DFT results

We ran r²SCAN on the (11-20) surface of NiAl (nickel monoaluminide) in R-3m, #166 (5.5-Å-thick slab) and found that its E$_{vac}$ − E$_{F}$ is 4.33 eV. Experiment gives NiAl (CsCl structure (B2), Pm-3m) a work function of 4.81 eV ((110) face, photoemission low-energy cutoff).
When the (010) cementite-type Pd$_{3}$P surface (7.4-Å-thick slab) is calculated with GGA-PBEsol, the average distance from each atom to its closest neighbor is 2.283 angstrom, the distance between the top and bottom atomic planes of the slab is 5.990 angstrom and the minimum nearest-neighbour distance is 2.269 angstrom.
We ran r²SCAN on Li$_{2}$Na$_{2}$B$_{2}$O$_{5}$ in P1, #1 (remark: doubtful: it includes the strain energy of another functional's geometry) and found that its mixing energy relative to Na$_{4}$B$_{2}$O$_{5}$ and Li$_{4}$B$_{2}$O$_{5}$ in the C2/c structure is 11.25 meV atom⁻¹.
We ran HSE06@PBE on the (11-20) surface of CdMgTe2 in P3m1 (9.3 Å film) and found that its calculated direct band gap is 2.668 eV.
We ran GGA-PBE on the (110) surface of PtGa in P213 (3.5 Å film) (remark: doubtful: it includes the strain energy of another functional's geometry) and found that its E$_{surf}$ is 1.06 J/m².
When the (100) Al$_{5}$Ag surface in C2/m, #12 (7.0-Å-thick slab) is calculated with EAM (force field), the E$_{surf}$ is 0.98 J/m².
We ran GGA-PBE on cobalt blue (CoAl$_{2}$O$_{4}$) and found that its largest atomic spin magnetic moment is 2.524 μB. Measurements on it find an ordered moment of 1.9 μB (spinel, for Co, collinear, along [001]).
We ran HSEsol on a neutral lithium antisite on the tantalum site (Li$_\text{Ta}$) in NbTaLi$_{2}$O$_{6}$ in R3, #146 (supercell of 40 atoms) (remark: doubtful) and found that its calculated maximum gap around the Fermi energy is 1.902 eV.
When the (11-20) In$_{4}$NP$_{2}$As surface in R3m, #160 (10.1-Å-thick slab) is calculated with GGA-PBEsol, the CBM depth below vacuum is 4.61 eV.
When AlN (aluminum nitride) in F-43m, #216 is calculated with r²SCAN, the volume per atom is 10.4 Å^3/atom. Measurements on AlN (P63mc) find a volume of 10.43 Å³/atom (diffraction).
When the (0001) Ni$_{9}$Fe$_{2}$Mn surface in P-3m1, #164 (12.1-Å-thick slab) is calculated with GGA-PBEsol, the E$_{surf}$ is 2.44 J/m².
When a 2D slab of CdI$_{2}$O$_{6}$ in P2$_{1}$2$_{1}$2$_{1}$, #19 (number of layers: 2) is calculated with DFT-LDA, the CBM depth below vacuum is 3.36 eV.